First-principles data

With LDA, we obtain for Zn2SSe in P3m1 (+4.5% biaxial strain in the (0001) plane, other dimensions held) an E(ε) − E(0) of 42.83 meV per atom and an avg. in-plane stress (+ = tension) of 6.787 GPa. Calculations on the cadmium mercury sulfide CdHg₄S₅ in I4̄m2, no. 119 with Stillinger-Weber (force field) (remark: without LO-TO splitting) yield a highest phonon wavenumber at q = 0 (without LO–TO splitting) of 365 cm^-1. Calculations on a sheet of Y2C2IBr (+2% uniaxial strain along a shortest lattice vector) with PBE (remark: doubtful) yield a work function of 4.50 eV. Calculations on the barium hafnium zirconium nitride Ba₂HfZrN₄ in P4mm, no. 99 with PBEsol yield a hole effective mass (harmonic mean over directions) of 0.446 m0. Calculations on TlPbCl₂Br in Pmma, no. 51 (6 GPa) with HSE06@PBE yield a calculated energy gap of 1.77 eV. Calculations on paraelectric LiNbO3 in R-3c with PBEsol yield an atomic volume of 10.6 Å³/atom. In experiments on it, the volume is 10.29 Å³/atom (diffraction). Calculations on RbAuBr4 in P21/c with HSE06@PBE yield a calculated minimum direct band gap of 2.641 eV. With PBE, we obtain for CoMnFeS4 in Imma (remark: not the ground state) a formation energy of -0.44 eV/atom. With PBE, we obtain for Ge₃TiO₈ in C2/m, no. 12 (lattice parameters set to Ge₃SiO₈ values) an effective mass of electrons of 1.32 m0. Calculations on the lanthanum scandium aluminum oxide La₂ScAlO₆ in P4/mmm, no. 123 with PBE yield a hole effective mass (harmonic mean over directions) of 0.770 m0. With SevenNet-l3i5 (machine-learned potential), we obtain for the zirconium titanium indium carbide Zr₃Ti₃In₂C₂ in P4mm, no. 99 an atomic volume of 17.3 Å³/atom. Calculations on InGa3Al2As6 in C2 (+3.6% shear strain between [001] and [010]) with PET-OMat-S+D3(BJ) (machine-learned potential) yield an E(ε) − E(0) of 4.599 meV per atom and a τ of 1.720 GPa. With PBEsol, we obtain for MnFeNiO4 in Imma (+1.6% uniaxial strain along [100], other dimensions held) (remark: doubtful) an E(ε) − E(0) of 1.761 meV per atom. Calculations on Ti2MoN3 in Immm with PBE yield a mean density of states in a window of roughly ±0.2 eV centred on EF of 0.474 states/eV per atom. Calculations on Ge₂SbS₂I₃ in Cmcm, no. 63 with PBEsol yield an effective mass of electrons of 0.21 m0. Calculations on PbSnSSe in C2, no. 5 with PET-OMAD-S (machine-learned potential) yield an atomic volume of 26.1 Å³/atom.